Computed values

Q: What does rMGGAC give for Ga3AlSe3S (space group P3m1) (pressure: 4.5 GPa)?
A: The median energy of optical transitions is 6.210 eV.

Q: What does HSEsol give for Sr4PBiS (space group I4mm) (at 1 GPa)?
A: The calculated minimum direct energy gap is 1.050 eV.

Q: What does DFT-LDA give for Fe4IrMnSi2 (iron iridium manganese silicide) (space group P-4m2)?
A: The average volume per atom is 10.9 A^3/atom.

Q: What does HSE06 hybrid DFT give for CsLi2Cl3 (cesium lithium chloride) (space group P-4m2) (cell parameters taken from CsLi2Br3)?
A: The average distance from each atom to its closest neighbor is 2.742 Å and the Cl-site bond distance averaged over the first neighbor shell is 2.549 Å.

Task: estimate the DFT-LDA result for NiRhAl2 (space group Imm2) (on the lattice of NiAgAl2).
Answer: calculated band gap 0.00 eV

Task: estimate the r2SCAN meta-GGA result for V2WSi6 (vanadium tungsten silicide) (space group C222) (-2% uniaxial strain parallel to [001]) (remark: doubtful).
Answer: strain energy 7.054 meV per atom

Q: What does LAK give for Ru4IrPtNi2Al8 (space group Fmm2) (remark: doubtful: it includes the strain energy of another functional's geometry)?
A: The formation energy from the elements is -0.86 eV per atom.

Q: What does DFT (PBEsol) give for Ti2Pd2GaSb (titanium palladium gallium antimonide) (space group Fdd2) (remark: doubtful: it relaxed to a cell whose proportions differ from the given one's by over 8%)?
A: The average volume per atom is 18.2 A^3/atom.

Q: What does rVV10 give for C6H18F2N2Pd (space group C2/m)?
A: The formation energy from the elements is -0.40 eV per atom.

Task: estimate the TM result for D022 NbNi3 (-0.75% (001) biaxial strain).
Answer: DOS near EF (about ±0.2 eV) 0.416 states/eV per atom and Fermi-surface average of vF 4.017 10⁵ m/s

Q: What does DFT (PBEsol) give for Al2SSe2 (space group I41md) (-3.6% uniaxial strain along [110])?
A: The direction-averaged hole mass mh (harmonic mean) is 0.557 m₀, the strain energy is 0.826 meV per atom and the applied uniaxial stress (σ > 0 for tension) is -0.261 GPa.

Task: estimate the r2SCAN meta-GGA result for Ta3WB3 (space group R3m).
Answer: density 13.96 g/cm³, average distance from each atom to its closest neighbor 2.230 Å, lattice constant a 3.218 Å, lattice parameter c 30.21 Å and mean B-site bond distance (CN = 6) 2.249 Å

Task: estimate the HSE06 hybrid DFT result for ScHf2NbO8 (scandium hafnium niobium oxide) (space group I-4m2).
Answer: formation energy from the elements -3.22 eV per atom

Task: estimate the MACE-MPA-0 (machine-learned potential) result for Li2HgSiSe3Te (space group P1) (P1 ordering, 67% unlike pairs).
Answer: ΔE relative to the Cm configuration -7.751 meV per atom

Q: What does rSCAN give for AuGe4 (space group Ccce)?
A: The calculated band gap is 0.00 eV.

Q: What does DFT (PBEsol) give for ordered Hf0.75Zr0.25O2 (space group I-42m) (-2% (001) biaxial strain)?
A: The min. optical phonon freq. at Γ (imag. as negative) is 74.97 1/cm, the average ε∞ is 5.275, the long-wavelength refractive index n∞ averaged over polarisation directions is 2.297 and the birefringence (ne − no) is -0.070.

Task: estimate the LDA+SOC result for the Ru-Co-Al compound RuCoAl2 (space group P4/mmm) (cell parameters taken from FeCoAl2).
Answer: magnetization M 0.00 Bohr magnetons per atom

Q: What does r2SCANh give for MgCdZn2S4 (magnesium cadmium zinc sulfide) (space group I-42m) (+1.5% (001) biaxial strain)?
A: The calculated band gap is 3.12 eV.

Task: estimate the HSE06 hybrid DFT result for W4CoAl3 (space group Cm).
Answer: magnetization M 0.27 Bohr magnetons per atom

Q: What does r2SCAN meta-GGA give for Hg6S4SeTe (space group P3m1) (-2% uniaxial strain parallel to [11-20])?
A: The average strain perpendicular to the loading direction is 0.734 %.

Task: estimate the SCAN result for RuNiCu (space group Imm2) (at 7.5 GPa).
Answer: DOS near EF (about ±0.2 eV) 1.291 states/eV per atom and Fermi-surface average of vF 2.273 10⁵ m/s

Q: What does rVV10 give for α-Bi2SeO5 (+3% (010) biaxial strain)?
A: The average volume per atom is 17.1 A^3/atom.
In experiments on unstrained Bi2SeO5 (Aem2), the volume is 15.91 Å³/atom (293 K, diffraction).

Task: estimate the r2SCAN meta-GGA result for BaCo2Si (barium cobalt silicide) (space group P63/mmc) (-2.4% (0001) biaxial strain) (remark: doubtful).
Answer: average volume per atom 20.0 A^3/atom

Q: What does r2SCAN+D3(BJ) give for SbGaF6 (space group R-3)?
A: The average volume per atom is 13.6 A^3/atom.